Calculated properties

Crystal & Symmetry & lab value & Theory & Cell volume per atom [Å³/atom] \\
\hline
Cs$_{3}$InP$_{2}$ & Ibam, No. 72 & Cs3InP2 (P-1): volume 38.09 Å³/atom (diffraction) & MACE-MPA-0 (machine-learned potential) & 38.9 \\
SiS2 & P6322 & SiS2 (I-42d): volume 21.34 Å³/atom (diffraction) & rev-vdW-DF2 & 28.2 \\
rock-salt CaSe & Fm-3m & - & SCAN+rVV10 & 26.0 \\
AlBGa$_{3}$P$_{5}$ & R3m, No. 160 & - & r2SCANh & 18.6 \\
Hf$_{2}$PS$_{2}$ & R$\bar{3}$m, No. 166 & - & r2SCAN+D3(BJ) & 20.3 \\
Cu$_{2}$ZnZr & Fm$\bar{3}$m, No. 225 & volume 14.75 Å³/atom (diffraction) & LDA & 13.6 \\
Cu$_{2}$PtTi & I4/mmm, No. 139 & - & LDA & 12.9 \\
Hf2CAl & R3m & - & MACE-MPA-0 (machine-learned potential) & 16.6 \\